Computed values

Crystal, Space group, Case, Theory, Remark, Atomic volume [Å³/atom], lab value
Se, P3121, +1% biaxial strain in the (0001) plane, r2SCAN+D3(BJ), doubtful: it relaxed to a cell whose proportions differ from the given one's by over 8%, 27.2, unstrained Se (P3221): volume 27.10 Å³/atom (diffraction)